{"formula": "Ra6IrPt2", "sg": "C2/m", "xc": "r2SCAN", "magnetic moment [μB/atom]": 0.00}
{"formula": "GeSe", "sg": "P3m1", "xc": "r2SCAN+D4", "volume [Å³/atom]": 26.7, "expt.": "GeSe (Pnma): volume = 22.91 Å³/atom (diffraction)"}
{"formula": "BeB2C2", "sg": "Pmmn", "xc": "HSE06", "calculated least direct gap [eV]": 1.66, "density [g/cm³]": 2.35, "energy above competing phases [meV/atom]": 30}
{"formula": "SrNiGa6", "sg": "P4/mmm", "xc": "r2SCAN", "resistivity at 300 K of a square wire 8 nm wide in r2SCAN [μΩ cm]": 25.3}
{"formula": "RuTa3Se8", "sg": "Imm2", "xc": "r2SCAN", "root-mean-square Fermi velocity [10⁵ m/s]": 2.76, "plasma frequency along a [eV]": 2.71, "plasma frequency along b [eV]": 0.44, "plasma frequency along c [eV]": 2.39, "ratio of the highest to the middle plasma frequency in r2SCAN": 1.1}
{"formula": "half-Heusler MgAuSn", "sg": "F-43m", "xc": "r2SCAN", "least plasma energy over polarisations [eV]": 6.78, "ratio of the second-greatest to the greatest of the three principal plasma energies": 1, "share of sunlight that a flat surface absorbs [%]": 34, "transmittance of daylight through a film 10 nm thick [%]": 69, "plasmonic quality −ε1/ε2 at 633 nm": 1.34, "reflectance at 633 nm [%]": 62}
{"formula": "AlRhO3", "sg": "R-3", "xc": "r2SCAN", "density [g/cm³]": 6.14, "energy above competing phases [meV/atom]": 103, "cohesive energy [eV/atom]": 5.53}
{"formula": "LiGa3As2Se2", "sg": "P-4m2", "case": "(114) surface", "xc": "r2SCAN+rVV10", "surface energy [J/m2]": 0.69}
{"formula": "rock-salt ScBi", "xc": "PBEsol", "phonon-limited resistivity at 300 K along the best direction [μΩ cm]": 17.88, "ratio of the highest to the lowest resistivity by direction": 1.00, "phonon-limited resistivity at 77 K by Ziman's formula [μΩ cm]": 2.79, "rise of the phonon-limited resistivity with temperature at 300 K [% per K]": 0.363, "Drude lifetime of the electrons at 300 K [fs]": 32.8, "plasma energy in PBEsol [eV]": 2.89}
{"formula": "ZnIn2GeN4", "sg": "Pmn21", "case": "temperature: 300, grain: 20", "xc": "Boltzmann equation in PET-MAD, on a structure that the potential relaxed and DFT didn't", "mean lattice thermal conductivity in grains of 20 nm at 300 K by the Boltzmann equation in a learned potential [W/(m K)]": 5.03}
{"formula": "Er2HfS5", "sg": "Pnma", "xc": "r2SCAN+rVV10", "density [g/cm³]": 7.14, "energy above competing phases [meV/atom]": -3}
{"formula": "2H-MoS2", "sg": "P63/mmc", "xc": "r2SCAN+rVV10", "density [g/cm³]": 4.90, "energy above competing phases [meV/atom]": -258, "cohesive energy [eV/atom]": 5.04, "expt.": "density = 4.9982 g/cm³ (molybdenite, 299 K, X-ray diffraction), cohesive energy = 5.13 eV per atom (heats of formation)"}
{"formula": "delafossite LaCuO2", "sg": "R-3m", "case": "temperature: 300", "xc": "HSE06", "lattice thermal conductivity in its best direction at 300 K by the Boltzmann equation in HSE06 [W/(m K)]": 25.46, "mean lattice thermal conductivity with one isotope of each element at 300 K by the Boltzmann equation in HSE06 [W/(m K)]": 18.26, "share of the heat-carrying phonons' scattering that is by four-phonon collisions at 300 K by the Boltzmann equation in HSE06 [%]": 11.3, "free path beyond which half of the heat is carried at 300 K by the Boltzmann equation in HSE06 [nm]": 184.6, "lattice thermal conductivity along a at 300 K by the Boltzmann equation in HSE06 [W/(m K)]": 14.56, "lattice thermal conductivity along b at 300 K by the Boltzmann equation in HSE06 [W/(m K)]": 14.56}
{"formula": "Cs2Er2WO4(AsO4)2", "sg": "P2_12_12_1", "xc": "PBE0", "remark": "4f levels left out", "calculated band gap [eV]": 6.81}
{"formula": "YTcRu", "sg": "Cmcm", "xc": "r2SCAN", "shear modulus [GPa]": 47, "Young's modulus [GPa]": 128}
{"formula": "Hf6N5", "sg": "C2/m", "xc": "r2SCAN, for the best-conducting or the mean polarisation", "remark": "above a zero of ε1 at 0.99 eV that is too damped to count", "energy of the lowest plasmon for the best-conducting or the mean polarisation [eV]": 19.20}
{"formula": "LiCo4GaO8", "sg": "P2_13", "xc": "r2SCAN+U", "formation energy [eV/atom]": -1.50}
{"formula": "LiScPt", "sg": "Cmcm", "xc": "phonons alone in r2SCAN, at 300 K", "mean free path of electrons at 300 K in r2SCAN [nm]": 6.3}
{"formula": "YTc3Si2", "sg": "Amm2", "case": "without spin polarization", "xc": "r2SCAN+rVV10", "calculated band gap [eV]": 0.00}
{"formula": "NOF", "sg": "Pnma", "xc": "HSE06", "calculated band gap [eV]": 4.67}
{"formula": "B2 FeCo", "sg": "Pm-3m", "case": "double counting: fixed, bands: r2scan, kelvin: 600", "xc": "r2SCAN+DMFT at 600 K with a fixed double counting, paramagnetic, with an assumed rate for phonons", "resistivity at 600 K by DMFT [μΩ cm]": 83, "Seebeck coefficient at 600 K by DMFT [μV/K]": -4}
{"formula": "Sr2AgO3", "sg": "Cmcm", "xc": "r2SCAN+rVV10", "magnetic moment [μB/atom]": 0.00}
{"formula": "SmNiGe3", "sg": "Cmmm", "xc": "r2SCAN", "phonon-limited resistivity at 300 K along the best direction in r2SCAN [μΩ cm]": 20.68}
{"formula": "Ni3PdO8", "sg": "R-3m", "xc": "r2SCAN", "formation energy [eV/atom]": -0.76}
{"formula": "(331) MoRuGe surface", "sg": "F-43m", "xc": "r2SCAN+rVV10", "surface energy [J/m2]": 2.62}
{"formula": "V3BN", "sg": "P-3m1", "xc": "r2SCAN", "density [g/cm³]": 5.84, "energy above competing phases [meV/atom]": 189, "cohesive energy [eV/atom]": 5.83, "states at Fermi level [per eV per atom]": 0.56}
{"formula": "(11-21) Zr3BeB5 surface", "sg": "P-62m", "xc": "r2SCAN", "surface energy [J/m2]": 2.88}
{"formula": "SrBeAl(BO3)2F", "sg": "R3", "xc": "r2SCAN, of the electrons alone, at long wavelengths", "birefringence": 0.110, "refractive index": 1.527}
{"formula": "TeSeO4", "sg": "P4_2/n", "xc": "r2SCAN+D4", "density [g/cm³]": 4.90, "expt.": "TeSeO4 (Cc): density = 4.927 g/cm³ (X-ray diffraction)"}
{"formula": "NbWO5", "sg": "C2/c", "xc": "r2SCAN+U", "formation energy [eV/atom]": -2.53}
{"formula": "YWB4", "sg": "Pbam", "xc": "r2SCAN", "formation energy [eV/atom]": -0.63}
{"formula": "wurtzite BP", "xc": "r2SCAN", "shear modulus [GPa]": 174, "Young's modulus [GPa]": 389, "expt.": "BP (F-43m): shear modulus = 157 GPa (polycrystal, derived from nanoindentation modulus and X-ray bulk modulus), Young's modulus = 324 GPa"}